{"formula": "cadmium oxide (CdO)", "case": "thin (10-10)-oriented layer, ~12 Å thick, outermost Cd replaced by Mg", "xc": "DFT-LDA", "ionisation energy [eV]": 5.5}
{"formula": "Hf4C3N", "sg": "No. 166", "case": "B_C (site 2 of 2), 1/12 substitution", "xc": "PET-OMat-S (machine-learned potential)", "ΔE_sub [eV]": 1.3}
{"formula": "ordered Mg0.75Zn0.25Te", "sg": "No. 186", "xc": "PET-MAD-S 1.6 (machine-learned potential)", "V/N [Å³ per atom]": 32}
{"formula": "CrPb2O5", "sg": "C2/m", "case": "neutral O vacancy (site 3 of 4), 32-atom cell", "xc": "r²SCAN", "average displacement of first-nearest-neighbor atoms away from the defect site [angstrom]": -0.302, "maximum host-atom displacement Δr_max [angstrom]": 2.493}
{"formula": "cadmium zinc selenide (Cd2ZnSe3)", "sg": "No. 119", "case": "(100) slab, slab thickness = 4.3 Å", "xc": "GGA-PBEsol", "ionisation energy [eV]": 5.7}
{"formula": "LaAu intermetallic", "sg": "No. 63", "case": "(010) slab, slab thickness = 17.0 Å", "xc": "GGA-PBEsol", "theoretical band gap E_g [eV]": 0.0}
{"formula": "AgAlSeS", "sg": "I212121", "xc": "HSE03", "remark": "doubtful: it includes the strain energy of another functional's geometry", "enthalpy of mixing ΔH_mix from the I-42d end members AgAlSe2 and AgAlS2 [meV/atom]": 5.975}
{"formula": "WMo2C3", "sg": "P-6m2", "case": "neutral W vacancy, 24-atom cell, from the pure elements", "xc": "GGA-PBEsol", "formation enthalpy [eV]": 6.3}
{"formula": "CuPt-ordered In0.5Ga0.5As(11-20) slab", "case": "slab thickness = 8.3 Å", "xc": "GGA-PBE", "E_vac − E_CBM [eV]": 3.7}
{"formula": "Heusler LiNi2Sn", "xc": "GGA-PBE", "theoretical band gap E_g [eV]": 0.0}
{"formula": "nickel indium antimonide (Ni2InSb)", "sg": "No. 31", "case": "(100) slab, slab thickness = 3.8 Å", "xc": "DFT-LDA", "DOS near E_F (about ±0.2 eV) [states/eV per atom]": 1.017}
{"formula": "TaNb3PN3", "sg": "No. 6", "xc": "PET-OMat-S (machine-learned potential)", "bulk modulus B_0 [GPa]": 264}
{"formula": "CuPt-type In0.5Al0.5P", "case": "neutral Vac_P (next to 3 Al and 1 In), 28-atom host supercell", "xc": "GGA-PBEsol", "theoretical widest band gap in the vicinity of the Fermi level [eV]": 0.849, "theoretical HOMO-LUMO energy gap ΔE_HL [eV]": 0.000, "measured": "In0.5Al0.5P (alloy, F-43m): smallest direct gap 2.69 eV (film, 5 K)"}
{"formula": "Mg2Zn3S3Se2", "sg": "R3m", "case": "(11-20) surface, 3.9 Å film", "xc": "PW91", "E_vac − E_CBM [eV]": 2.9}
{"formula": "AuCu3Sn4", "sg": "P-3m1", "case": "(10-10) surface, 7.4 Å film", "xc": "GGA-PBE", "E_surf [J m-2]": 0.7}
{"formula": "TiO2-II(100) slab", "case": "slab thickness = 6.8 Å", "xc": "DFT-LDA", "ionisation energy [eV]": 8.1, "measured": "TiO2 (anatase, I41/amd): ionisation energy 7.3 eV (valence band maximum relative to vacuum)"}